Crystal & Symmetry & Functional & Result & observed \\
\hline
InGa3NSb3 & P3m1 & WC & density of states within about 0.2 eV of the Fermi level 0.242 states/eV per atom & - \\
Ni₂CoSn & F-43m & DFT-LDA & density of states within about 0.2 eV of the Fermi level 1.224 states/eV per atom; mean Fermi velocity 1.920 10⁵ m/s; largest spin moment on one atom 0.000 μB & - \\
Nb₅CoZn₄ & P4/mmm & r2SCAN+rVV10 & density of states within about 0.2 eV of the Fermi level 0.600 states/eV per atom; spin polarisation near the Fermi level -6.89 %; largest spin moment on one atom 1.455 μB & - \\
MnCoGe & P-62m & MS-PBEl & density of states within about 0.2 eV of the Fermi level 0.428 states/eV per atom; spin polarisation near the Fermi level -57.10 %; largest spin moment on one atom 3.413 μB & MnCoGe (hexagonal Ni2In-type, P63/mmc): ordered moment = 2.4 μB (for Mn, NMR) \\